| formula | symmetry | case | theory | remark | mean atomic volume [A^3/atom] | expt. |
|---|---|---|---|---|---|---|
| Zr2Sn2S5Se3 | P3m1 | at 4 GPa | HSE06+D3 | - | 21.7 | - |
| Ni5Al3 | P3m1 | - | HSE06 hybrid DFT | doubtful | 12.4 | - |
| tantalum niobium vanadium nitride Ta$_{2}$Nb$_{2}$VN$_{5}$ | P$\bar{6}$m2, no. 187 | +1.5% biaxial strain parallel to (0001) | DFT (PBEsol) | - | 10.5 | - |
| hR24-WB$_{3}$ | - | - | SCAN+rVV10 | - | 9.0 | - |
| Sc2Se3 | Fddd | +1.5% uniaxial strain along [001] | MACE-MPA-0 (machine-learned potential) | - | 24.8 | - |
| AgCuIn2Se2Te2 | C2 | - | DFT (PBEsol) | - | 28.4 | - |
| AlGa$_{2}$NAs$_{2}$ | Imm2, no. 44 | - | mBEEF | - | 18.1 | - |
| MnRh2Al | P4/mmm | - | HSE06 hybrid DFT | - | 13.7 | - |
| molybdenum cobalt nickel silicide Mo$_{3}$Co$_{2}$NiSi$_{3}$ | P3m1, no. 156 | ε_[1$\bar{1}$00] = +1%, uniaxial | r2SCAN+rVV10 | - | 14.1 | - |
| pyrochlore Lu$_{2}$Ru$_{2}$O$_{7}$ | - | - | r2SCAN meta-GGA | - | 11.6 | - |
| In5AlAs4Sb2 | P3m1 | - | PET-OMAD-S (machine-learned potential) | - | 29.3 | - |
| C$_{22}$H$_{18}$N$_{4}$O$_{6}$S$_{2}$ | P2$_{1}$/c, no. 14 | ε_[100] = +1.5%, uniaxial | MACE-MPA-0+D3(BJ) (machine-learned potential) | - | 10.6 | unstrained C22H18N4O6S2 (P21/c): volume 9.99 Å³/atom (123 K, diffraction) |
| Hf2TaMn3 | R-3m | - | r2SCAN meta-GGA | - | 16.1 | - |
| HfZrSi4C6 | Cm | -1% biaxial strain in the (001) plane | r2SCAN meta-GGA | - | 12.0 | - |
| potassium thallium indium fluoride KTlInF$_{7}$ | Amm2, no. 38 | - | HSE06 hybrid DFT | - | 16.0 | - |
| intermetallic MgZrNi$_{2}$ | Fm$\bar{3}$m, no. 225 | - | r2SCAN meta-GGA | - | 15.0 | - |
| yttrium manganese ruthenium silicide Y$_{2}$Mn$_{3}$RuSi$_{4}$ | P$\bar{4}$m2, no. 115 | - | HSE06 hybrid DFT | doubtful | 17.1 | - |
| μ-Nb$_{6}$Co$_{7}$ | - | ε_[0001] = -2%, uniaxial | DFT (PBEsol) | - | 13.1 | - |
| Sn3Bi | I-42d | - | SevenNet-0 (machine-learned potential) | - | 30.2 | - |
| intermetallic NbWPtCu | Pmm2, no. 25 | - | DFT-LDA | - | 14.5 | - |
| Co2NiAl3 | P4/mmm | - | r2SCAN meta-GGA | - | 11.4 | - |
| Ga$_{6}$NSb$_{5}$ | P3m1, no. 156 | - | r2SCAN meta-GGA | - | 26.0 | - |
| intermetallic Rh$_{2}$Ni$_{7}$ | Fmmm, no. 69 | - | HSE06 hybrid DFT | doubtful: the cell isn't fully relaxed | 12.0 | - |
| MgV$_{2}$P$_{2}$O$_{10}$ | C2/m, no. 12 | - | HSE06 hybrid DFT | - | 11.7 | - |